We ran r2SCAN meta-GGA on intermetallic Mg3Au2Al5 (C2, No. 5) and found that its volume is 18 Å3/atom. We ran r2SCAN meta-GGA on Sr2Th4H13 (Pmmm) and found that its volume is 13 Å3/atom. When LaHfSbO5 (P2/m) is calculated with r2SCAN+rVV10, the volume is 15 Å3/atom. We ran r2SCAN meta-GGA on the praseodymium zinc manganese nitride PrZn3MnN4 (P1, No. 1) and found that its volume is 12 Å3/atom. When the tantalum germanide Ta5Ge (Pnna, No. 52) is calculated with r2SCAN meta-GGA, the volume is 17 Å3/atom. When Cu2Ge2Te3 (Imm2, No. 44) is calculated with r2SCAN+rVV10, the volume is 26 Å3/atom. We ran r2SCAN+rVV10 on GaCl2F (P-1, No. 2) and found that its volume is 21 Å3/atom. When the aluminum tungsten oxide Al3WO6 (R32, No. 155) is calculated with r2SCAN meta-GGA, the volume is 9 Å3/atom. We ran r2SCAN meta-GGA on intermetallic Er2Mn2Fe15 (R-3m, No. 166) and found that its volume is 14 Å3/atom. When the manganese cobalt aluminum silicide Mn2Co4AlSi (R-3m, No. 166) is calculated with r2SCAN meta-GGA, the volume is 11 Å3/atom. As measured, BaGe2 (I41/amd) has a volume of 27.76 Å³/atom (diffraction). We ran HSE06 hybrid DFT on BaGe2 (barium digermanide) (P4_332, No. 212) and found that its volume is 28 Å3/atom. We ran r2SCAN meta-GGA on FePd3Ga4 (R3) and found that its volume is 14 Å3/atom.